## D011 nickel trialuminide, (001) face, 9.6-Å-thick slab
BEEF-vdW results
computed band gap: 0.0 eV
expt.: bulk NiAl3 (Pnma): band gap 0 eV (metallic, no gap)

## monoclinic ordered Cs₀.₂Rb₀.₈F in C2/m
hybrid DFT (HSE06) results
computed band gap: 7.4 eV

## SrPdIn4 in P21/m, (100) surface, 8.8 Å film
hybrid DFT (HSE06) results
computed band gap: 0.0 eV

## RbCl3 in P-1, (100) surface, 11.0 Å film
hybrid DFT (HSE06) results
computed band gap: 3.9 eV

## Ta3NbW4 in I4mm
PBEsol+DMFT results
computed band gap: 0.0 eV

## KMnF4 in P21/c
DFT (r2SCAN) results
computed band gap: 1.6 eV

## tetragonal GaRuMg in I4mm, (110) face, 6.7-Å-thick slab
hybrid DFT (HSE06) results
computed band gap: 0.0 eV

## tetragonal Sn₆Ni₄Y in I4̄2m, (001) face, 9.3-Å-thick slab
optPBE-vdW results
computed band gap: 0.0 eV

## monoclinic AlIn₅P₄Sb₂ in Cm
hybrid DFT (HSE06) results
computed band gap: 0.5 eV

## Ga3AlP3Sb in R3m
DFT (PBEsol) results
computed band gap: 0.0 eV

## monoclinic SnBi₂FeO₆ in P2₁/c, (010) face, 6.0-Å-thick slab
hybrid DFT (HSE06) results
computed band gap: 2.6 eV

## monoclinic NbTa₃In₄O₁₆ in C2
MN12-SX results
computed band gap: 4.2 eV

## orthorhombic ordered Ga₀.₅Al₀.₅As in Imm2, (100) face, 9.3-Å-thick slab
DFT (PBEsol) results
computed band gap: 0.0 eV

## ZrNbRuC in P-6m2, (11-20) surface, 7.8 Å film
HSE12s results
computed band gap: 0.0 eV

## Hf3Ti2Se10 in C2/m
HSE06+D3 results
computed band gap: 0.6 eV

## tetragonal SrBaGe₂N₄ in I4̄
DFT (r2SCAN) results
computed band gap: 3.1 eV

## In3GaTeSeS2 in Pm
DFT (PBEsol) results
computed band gap: 0.7 eV

## PdSc₂Si₂, (100)-cut slab, ≈13-Å-thick layer with the outermost Sc substituted by Zr, indices in the ordered crystal's lattice basis
HISS results
computed band gap: 0.0 eV

## orthorhombic Cd₂KF₅ in Immm
r²SCAN+D3(BJ)-ATM results
computed band gap: 4.1 eV

## Ni₂PtCo₂, (001)-cut slab, ~8 Å thick ({110} of the parent tetragonal lattice), outermost Co replaced by Pd
hybrid DFT (HSE06) results
computed band gap: 0.0 eV

## RuIr3 in P4/mmm, (110) surface, 5.7 Å film
HISS results
computed band gap: 0.0 eV

## cubic strontium titanate
DFT (PBEsol) results
computed band gap: 1.9 eV
expt.: band gap 3.2 eV (powder, photoelectrochemical photocurrent spectrum)

## GdSi, (010) film, about 8 Å thick, with Zr for the outermost Gd
hybrid DFT (HSE06) results
computed band gap: 0.0 eV

## CuCo3Al2 in P4/mmm
DFT (r2SCAN) results
computed band gap: 0.0 eV